Q: What does SevenNet-l3i5 (machine-learned potential) give for CuCaBaLiO4 (Pmmm) (1 + 1 superlattice)?
A: The volume is 14 Å³/atom.

Q: What does HSEsol give for L12 TiAl3 (Pm-3m)?
A: The volume is 15 Å³/atom.

Q: What does DFT (r2SCAN) give for TiSeS (Imma) (1 + 1 superlattice)?
A: The volume is 21 Å³/atom.

Q: What does hybrid DFT (HSE06) give for Ga3AgAs2Se2 (P-4m2)?
A: The volume is 24 Å³/atom.

Q: What does SevenNet-0 (machine-learned potential) give for intermetallic Pd2AlCu (Pmmm) (3 + 3 superlattice)?
A: The volume is 14 Å³/atom.

Task: estimate the PET-OMat-S (machine-learned potential) result for AgAuNiRhMg4 (R-3m) (2 + 2 superlattice).
Answer: volume 16 Å³/atom

Q: What does DFT (r2SCAN) give for ordered Ba0.5Sr0.5ZnSi (P4mm)?
A: The volume is 24 Å³/atom.

Q: What does DFT-PBEsol give for ordered Zn0.5Cd0.5CN2 (P-3m1) (3 + 3 superlattice)?
A: The volume is 12 Å³/atom.

Q: What does DFT-PBEsol give for tin ditelluride (P63mc)?
A: The volume is 30 Å³/atom.

Task: estimate the DFT-PBEsol result for ordered ZnIn0.5Ga0.5PO (Pm) (1 + 1 superlattice).
Answer: volume 17 Å³/atom

Q: What does DFT-PBEsol give for intermetallic InSn (P4/mmm) (3 + 3 superlattice)?
A: The volume is 26 Å³/atom.

Task: estimate the DFT (r2SCAN) result for Nb2Ti2MoWCo2 (P4mm) (1 + 1 superlattice).
Answer: volume 15 Å³/atom

Task: estimate the PET-OMat-S (machine-learned potential) result for TaNbMn2Fe2 (Pmma) (2 + 2 superlattice).
Answer: volume 13 Å³/atom

Task: estimate the PET-OMat-S (machine-learned potential) result for WRh2Ni (I4/mmm).
Answer: volume 14 Å³/atom

Q: What does PET-OMAD-S (machine-learned potential) give for intermetallic TaZrInAl (P4mm)?
A: The volume is 19 Å³/atom.

Task: estimate the DFT-PBEsol result for CdSiAsP (I212121) (1 + 1 superlattice).
Answer: volume 22 Å³/atom

Q: What does DFT (r2SCAN) give for magnesium copper tin selenide (MgCu2SnSe4) (P-42m)?
A: The volume is 24 Å³/atom.

Task: estimate the DFT-PBEsol result for ordered ZnInAsSe0.5S0.5 (Pm) (2 + 2 superlattice).
Answer: volume 25 Å³/atom

Task: estimate the DFT (r2SCAN) result for ordered BaZr0.5Ti0.5O3 (P4/mmm) (1 + 1 superlattice).
Answer: volume 14 Å³/atom

Q: What does EAM (force field) give for ordered Mo0.5W0.5Pt2 (Pmmm) (1 + 1 superlattice)?
A: The volume is 16 Å³/atom.

Task: estimate the DFT-PBEsol result for intermetallic MoFe3Co (Cm).
Answer: volume 12 Å³/atom

Task: estimate the MACE-MPA-0 (machine-learned potential) result for intermetallic Cu5In (P-62m).
Answer: volume 14 Å³/atom

Q: What does DFT (r2SCAN) give for Nb2IrPtSi2 (Pmc21) (1 + 1 superlattice)?
A: The volume is 15 Å³/atom.

Q: What does DFT-PBEsol give for barium copper silver antimonide (Ba2CuAgSb2) (P-6m2) (1 + 1 superlattice)?
A: The volume is 29 Å³/atom.

Q: What does DFT-PBEsol give for ordered Mg0.5Zn0.5O (P4/nmm) (2 + 2 superlattice)?
A: The volume is 10 Å³/atom.

Q: What does DFT-PBEsol give for CrB-type titanium monoboride?
A: The volume is 10 Å³/atom.
When TiB (Pnma) is measured, the volume is 10.67 Å³/atom (diffraction).

Task: estimate the DFT (r2SCAN) result for titanium germanide (Ti2Ge) (I4/mcm).
Answer: volume 16 Å³/atom

Task: estimate the PET-OMat-S (machine-learned potential) result for LuHfMnNi2 (Pmmn) (2 + 2 superlattice).
Answer: volume 16 Å³/atom

Task: estimate the MACE-MPA-0 (machine-learned potential) result for BaAu2Ga2 (P4/nmm).
Answer: volume 24 Å³/atom

Task: estimate the DFT (r2SCAN) result for ordered Sc0.5In0.5N (Pmm2) (3 + 3 superlattice).
Answer: volume 15 Å³/atom

Task: estimate the hybrid DFT (HSE06) result for manganese iron cobalt silicide (MnFeCo2Si2) (P21/c) (2 + 2 superlattice) (remark: doubtful: the cell isn't fully relaxed).
Answer: volume 12 Å³/atom

Task: estimate the DFT-PBEsol result for LiNbO3-type ZnTiO3 (R3c).
Answer: volume 10 Å³/atom